Compound & Space group & Case & Theory & Result & observed \\
\hline
RbCuZrS$_{3}$ & Cmcm, no. 63 & structure from r2SCAN relaxation & PBE0 & calculated minimum direct band gap 2.19 eV & band gap 1.44 eV (diffuse reflectance) \\
Ca$_{2}$Ge & Pnma, no. 62 & - & B3LYP & volume per atom 28.7 A^3/atom & Ca2Ge (P63mc): volume 31.39 Å³/atom (diffraction) \\